r2SCAN+rVV10 gives monoclinic Bi₂Sr [P2₁/m] a V/N of 34 A^3/atom.

DFT (r2SCAN) gives HgP [Pa-3] a V/N of 23 A^3/atom.

r2SCAN+rVV10 predicts that orthorhombic InS₄Sn₂ [Cmmm] has a V/N of 24 A^3/atom.

DFT (r2SCAN) predicts that orthorhombic Pb₂Pd₃Te [Cmcm] has a V/N of 22 A^3/atom.

DFT (r2SCAN) gives tetragonal TiW₈ [I4/mmm] a V/N of 16 A^3/atom.

DFT (r2SCAN) gives tetragonal Pd₂Si₂Sr [I4/mmm] a V/N of 19 A^3/atom.

DFT (r2SCAN) predicts that tetragonal Al₄CeCoSi₂ [P4/mmm] has a V/N of 17 A^3/atom.

DFT (r2SCAN) gives hexagonal AlLaZn [P6₃mc] a V/N of 24 A^3/atom.

r2SCAN+rVV10 gives SrCu3Se3 [R-3] a V/N of 21 A^3/atom.

DFT (r2SCAN) predicts that tetragonal Al₃Tc₄ [I4/mmm] has a V/N of 14 A^3/atom.

DFT (r2SCAN) predicts that Pt2Cu3 [R-3m] has a V/N of 13 A^3/atom.

DFT (r2SCAN) gives orthorhombic Au₂O₃ [Fdd2] a V/N of 13 A^3/atom. As measured, it has a volume of 12.95 Å³/atom (diffraction).